Calculated properties

We ran MACE-MPA-0 (machine-learned potential) on KAuCl4 in C2/c and found that its average volume per atom is 30.6 Å3/atom. In experiments on KAuCl4 (P21/c), the volume is 27.61 Å³/atom (diffraction). We ran SevenNet-l3i5 (machine-learned potential) on Ta4NbMo5 in P4/mmm and found that its average volume per atom is 17.0 Å3/atom. When CdTl4P4Se in R3m, #160 (uniaxial strain ε = +3.6% along [1-100]) is calculated with SevenNet-0+D3(BJ) (machine-learned potential), the average volume per atom is 28.4 Å3/atom. When Ni5SnP in P4/mmm, #123 is calculated with r2SCAN+rVV10, the average volume per atom is 12.0 Å3/atom. When Cs4CrSiBr12 in R-3m, #166 is calculated with PBEsol, the average volume per atom is 32.6 Å3/atom. We ran PBEsol on CdZn2S3 in P3m1, #156 and found that its average volume per atom is 21.0 Å3/atom. We ran HSE06 on GaBPAs in Pmm2, #25 and found that its average volume per atom is 16.7 Å3/atom. We ran r2SCAN+rVV10 on PtAu4 in Immm, #71 and found that its average volume per atom is 16.8 Å3/atom. When Hf6SnBi2 in P-62m, #189 (uniaxial strain ε = +3% along [0001]) is calculated with r²SCAN, the average volume per atom is 23.1 Å3/atom. We ran MACE-MPA-0 (machine-learned potential) on ordered Hg0.4Zn0.6S0.4Te0.6 in R3m, #160 (uniaxial strain ε = -3% along [1-100]) and found that its average volume per atom is 28.3 Å3/atom. We ran GFN1-xTB (tight binding) on V4TiC5 in R-3m, #166 (P = 6 GPa) and found that its average volume per atom is 8.6 Å3/atom. When ordered Sc0.4In0.2Ga0.4N in P-1, #2 (P-1-ordered, unlike-pair fraction 56%) is calculated with PET-OMAD-S (machine-learned potential), the average volume per atom is 10.8 Å3/atom. We ran HSE06+D3(BJ) on C26H10F4S4 in P2_1/c, #14 (P = 1.5 GPa) and found that its average volume per atom is 10.4 Å3/atom. When C26H10F4S4 (P21/c) at ambient pressure is measured, the volume is 11.46 Å³/atom (113 K, diffraction). We ran r2SCAN+rVV10 on ordered Ni3Al0.5Ga0.5Si2 in P6/mmm, #191 and found that its average volume per atom is 12.8 Å3/atom. We ran SevenNet-l3i5 (machine-learned potential) on MnPdP in P-62m, #189 (remark: not the ground state) and found that its average volume per atom is 14.4 Å3/atom. When ZnInSbTe in R3m is calculated with PET-OMAD-S (machine-learned potential), the average volume per atom is 31.5 Å3/atom.